DFT results

r2SCAN run on orthorhombic PdRb₂TeSe (space group Imm2, No. 44) finished: volume per atom = 32.6 Å^3/atom
HSE06+D3 run on orthorhombic sulfur (space group Cmme, No. 67), pressurized to 2 GPa finished: volume per atom = 22.2 Å^3/atom [measured: S (Fddd) at ambient pressure: volume = 25.32 Å³/atom (diffraction)]